{"formula": "monoclinic CuF2", "sg": "P21/c", "xc": "rev-vdW-DF2", "length of lattice vector a [Å]": 3.364, "b [Å]": 4.579, "cell length c [Å]": 5.342, "crystallographic angle β [degrees]": 120.26, "experimental value": "a = 3.294, b = 4.568, c = 5.358 Å (4.2 K, neutron powder diffraction, on the paper's own axes)"}
{"formula": "CsGdHgSe3", "sg": "Cmcm", "xc": "r2SCAN0", "length of lattice vector a [Å]": 4.304, "b [Å]": 16.055, "cell length c [Å]": 11.188, "experimental value": "a = 4.276, b = 15.877, c = 11.114 Å (153 K, diffraction, on the paper's own axes)"}
{"formula": "α-MnMoO4", "sg": "C2/m", "xc": "vdW-DF2", "length of lattice vector a [Å]": 10.687, "b [Å]": 9.701, "cell length c [Å]": 7.257, "crystallographic angle β [degrees]": 106.15, "experimental value": "a = 10.469, b = 9.516, c = 7.143 Å (single crystal, single-crystal X-ray diffraction, on the paper's own axes)"}
{"formula": "β-K2SO4", "xc": "HSE06+D3", "length of lattice vector a [Å]": 7.378, "b [Å]": 5.686, "cell length c [Å]": 9.950, "experimental value": "a = 7.422, b = 5.723, c = 9.998 Å (15 K, diffraction, on the paper's own axes)"}